Simulation summary

HfZrI4Cl2 (space group C2), +2% biaxial strain in the (001) plane, other dimensions held by rev-vdW-DF2 => E(ε) − E(0) 1.477 meV/atom, average in-plane stress (σ_xx + σ_yy)/2 (tensile > 0) 0.392 GPa
gold(III) chloride (space group P2_1/c), at 4 GPa by PBEsol+D3(BJ) => calculated E_g (direct) 1.158 eV
gallium niobate (space group Pnc2) by PBEsol => static dielectric constant ε_0 26
C3H20N4O10 (space group Fmm2), at 2 GPa by HSE06+D3(BJ) (remark: doubtful) => hole effective mass (harmonic mean over directions) 4.802 m₀
SnCd2STe2 (space group C2/m) by MS0 => D(E) averaged from about 0.4 eV below to about 0.4 eV above E_F 0.154 states/eV per atom
α-selenium dioxide by rev-vdW-DF2 => photon energy at which the absorption coefficient reaches 10 μm⁻¹ 3.761 eV, reflectivity R(λ = 589 nm) 16.21 %, real part of the complex refractive index at 589 nm 2.348, optical extinction coefficient at a wavelength of 589 nm 0.000, real part of the complex refractive index at 193 nm 1.503, optical extinction coefficient at a wavelength of 193 nm 1.393; vs experimental value: refractive index = 1.76 (at 589 nm)
CaPdO3 (space group P63/mmc), at 4 GPa by r2SCAN => cell volume per atom 12 Å³ per atom
Fe3Pd5 intermetallic (space group P4/mmm), -1.6% uniaxial strain along [100] by PET-OMat-S (machine-learned potential) => cell volume per atom 14 Å³ per atom
lead cadmium sulfide PbCdS2 (space group P3m1) by LDA => cell volume per atom 28 Å³ per atom
phosphorus (space group R-3m), started as C2/m by vdW-DF3-opt2 => cell volume per atom 18 Å³ per atom; vs experimental value: P (Cmce): volume = 19.03 Å³/atom (293 K, diffraction)
cobalt platinum nickel silicide CoPtNi2Si4 (space group I4mm) by r2SCAN => bulk modulus B 173 GPa
tin antimonide SnSb3 (space group R-3m) by revTPSS => D(E) averaged from about 0.2 eV below to about 0.2 eV above E_F 0.350 states/eV per atom